| Compound | Symmetry | System | Functional | Remark | Result | experiment |
|---|---|---|---|---|---|---|
| YTiHfIr2 | I-4m2 | on the lattice of YTiNbIr2 | MS-B86bl | - | near-Fermi-level density of states (DOS, window half-width ≈ 0.2 eV) 0.803 states/eV per atom | - |
| Ruddlesden-Popper Ba₂ZrO₄ | I4/mmm | [110]–[001] shear strain: +4.5% | HSE06 hybrid DFT | - | theoretical minimum direct band gap 4.782 eV; E_strain 5.134 meV per atom; shear component of the stress tensor 2.183 GPa | - |
| yttrium gold phosphide YAuP | P-6m2 | - | optPBE-vdW | without LO-TO splitting | top zone-centre optical mode 276 cm-1 | - |
| scandium niobium oxide ScNbO₄ | I4₁/a | - | GW (G0W0 from PBEsol) | - | theoretical minimum direct band gap 5.260 eV | ScNbO4 (P2/c): optical gap = 4.8 eV (from a fit with excitons, not a Tauc plot, at room temperature, by diffuse reflectance, on a powder) |